Task: estimate the BLYP result for inverse spinel MgFe₂O₄ (Imma).
Answer: E_f -1.86 eV per atom
Experiment gives MgFe2O4 (α, cubic, Fd-3m) a formation enthalpy of -1428 kJ/mol, or -2.114 eV/atom.

Q: What does r2SCANh give for orthorhombic BaAg₂SnS₄ (I222)?
A: The E_f is -0.96 eV per atom.

Task: estimate the BEEF-vdW, with its ensemble's spread result for hexagonal Sc₅Pb₃ (P6₃/mcm).
Answer: E_f -0.39 eV per atom
In experiments on it, the formation enthalpy is -490.4 kJ/mol, or -0.6353 eV/atom (high-temperature direct synthesis calorimetry).

Q: What does r2SCAN+rVV10 give for rock-salt RbI (Fm-3m)?
A: The E_f is -1.71 eV per atom.
In experiments on it, the formation enthalpy is -331.8 kJ/mol (cubic, 298 K).